V2SI2 (Fddd)
functional: DFT (r2SCAN)
computed least direct gap: 0.81 eV

MnLaCaO4 (P4/nmm)
functional: r²SCAN+U+rVV10
computed least direct gap: 1.30 eV

thallium arsenic selenide (Tl3AsSe3) (R3m)
functional: hybrid DFT (HSE06)
computed least direct gap: 1.02 eV
computed band gap with spin-orbit coupling: 0.92 eV
experimental value: band gap 1.3 eV

lithium thiogallate (LiGaS2) (I-42d)
functional: hybrid DFT (HSE06)
computed least direct gap: 4.13 eV
experimental value: LiGaS2 (Pna21): optical gap 4.02 eV (at 80 K, from a Tauc plot of absorption, on a single crystal)

LiNbO3 (P21/m)
functional: r²SCAN+rVV10
computed least direct gap: 3.67 eV
experimental value: LiNbO3 (R3c): smallest direct gap 4.0 eV (single crystal, 298 K, direct transition)

perovskite lanthanum yttrium oxide
functional: hybrid DFT (HSE06)
computed least direct gap: 6.34 eV

BeK2C4 (I-42d)
functional: hybrid DFT (HSE06)
computed least direct gap: 4.80 eV

BiRaO2I (Cmcm)
functional: r²SCANh
computed least direct gap: 4.02 eV
density: 7.34 g/cm³
energy above competing phases: -94 meV/atom

TiHf2S6 (P-31m)
functional: hybrid DFT (HSE06)
computed least direct gap: 2.08 eV

lithium potassium molybdate (KLiMoO4) (P6_3)
functional: DFT (r2SCAN)
computed least direct gap: 5.00 eV

triphylite (lithium iron phosphate)
functional: r²SCAN+U
computed least direct gap: 3.46 eV

MgCaCs2F6 (R-3m)
functional: r²SCAN0
computed least direct gap: 10.57 eV
density: 4.30 g/cm³
energy above competing phases: 2 meV/atom